hybrid DFT (HSE06) gives tetragonal Ti₂VRh (space group #123) a cell volume per atom of 15 Å³ per atom.
PET-OMAD-S (machine-learned potential) gives trigonal In₂GaAlN₄ (space group #156) a lowest Γ-point phonon frequency excluding acoustic modes (imaginary reported as negative) of 65.66 cm^-1.
PET-OMat-S+D3(BJ) (machine-learned potential) gives triclinic AuGaTe₂ (space group #1) (biaxially strained by +1% in the (001) plane, cell otherwise fixed) a lowest Γ-point phonon frequency excluding acoustic modes (imaginary reported as negative) of 26.85 cm^-1.
hybrid DFT (HSE06) gives MoN2 (space group P-6m2) a computed Eg (direct) of 1.879 eV.
DFT-PBEsol gives monoclinic Sc₂AlIn₃Se₆ (space group #8) an aggregate shear-wave velocity VS of 2.141 km/s and a Debye temperature from elastic wave velocities of 246.6 K.
optB86b-vdW predicts that Ga2InNSb2 (space group Imm2) has a computed E_gap of 0.0 eV.
DFT-PBEsol predicts that orthorhombic BaCu₂HfSe₄ (space group #23) (remark: doubtful) has a one-third of the trace of the high-frequency dielectric tensor of 8.131 and a static refractive index n(0) averaged over directions of 2.851.
DFT (r2SCAN) predicts that tetragonal Li₃InMn₄Sn₄ (space group #107) has a density of states N(E) averaged over approximately EF ± 0.4 eV of 0.444 states/eV per atom, a spin polarization ratio near the Fermi energy of -5.74 %, a highest Γ-point phonon frequency of the simulation cell of 305.1 cm^-1 and a maximum site-projected spin moment of 4.133 Bohr magnetons.
DFT (r2SCAN) predicts that Pt8Cu (space group I4/mmm) has a lowest Γ-point phonon frequency excluding acoustic modes (imaginary reported as negative) of 93.70 cm^-1.
DFT (r2SCAN) predicts that tetragonal InGaTe₂ (space group #140) (uniaxial [100] strain of -1%) has a computed E_gap of 0.0 eV.
hybrid DFT (HSE06) gives MgIrCuGa (space group F-43m) an elastic stiffness constant C44 of 85.01 GPa and a ν_VRH of 0.383.
DFT (LDA) predicts that LaRhSn3 (space group I4mm) has a density of states N(E) averaged over approximately EF ± 0.2 eV of 0.369 states/eV per atom.
DFT-PBEsol predicts that trigonal IrPt₂Al₂ (space group #164) (at p = 20 GPa) has a computed E_gap of 0.0 eV.
DFT (r2SCAN) gives M-type LuTaO4 (space group C2/c) a cell volume per atom of 12 Å³ per atom. When LuTaO4 (P2/c) is measured, the volume is 11.92 Å³/atom (diffraction).
DFT-PBEsol gives tetragonal Tl₄SbPBi₂ (space group #82) (fixed In₄SbPBi₂ cell) a computed E_gap of 0.0 eV.
hybrid DFT (HSE06) predicts that Cu3InSnSe2 (space group R-3m) has a computed E_gap of 0.0 eV.
DFT-PBEsol predicts that tetragonal Al₅P₃Sb₂ (space group #119) has a Debye temperature from elastic wave velocities of 384.9 K.
DFT-PBEsol predicts that trigonal InGa₃Sb₂ (space group #164) has a density of states N(E) averaged over approximately EF ± 0.4 eV of 0.361 states/eV per atom and a highest Γ-point phonon frequency of the simulation cell of 127.8 cm^-1.
DFT-PBEsol gives tetragonal RhAu₂Zn₃ (space group #123) a cell volume per atom of 15 Å³ per atom.
DFT (r2SCAN) predicts that tetragonal Ag₂NaAsSe₄ (space group #82) (remark: without LO-TO splitting) has a maximum zone-center phonon frequency (no LO-TO splitting) of 267 cm^-1.
optB88-vdW gives Nb7Cr (space group Cmmm) a computed E_gap of 0.0 eV.
DFT (r2SCAN) gives tetragonal Mn₄Pd₃Fe (space group #123) a theoretical density of 8.463 g/cm³, a mean distance to the closest neighbouring atom of 2.655 Å, a lattice parameter a of 3.013 Å, a length of lattice vector c of 12.86 Å and an avg. NN distance at the Fe site (8 neighbors) of 2.622 Å.
PET-MAD-S 1.6 (machine-learned potential) gives monoclinic RbC₂N₂Br (space group #12) (remark: without LO-TO splitting) a maximum zone-center phonon frequency (no LO-TO splitting) of 2181 cm^-1.
DFT (r2SCAN) gives tetragonal Ti₂Rh (space group #139) a ρλ figure of merit for basal-plane transport of 12.92 10⁻¹⁶ Ω m² and a ρλ figure of merit for c-axis transport of 22.20 10⁻¹⁶ Ω m².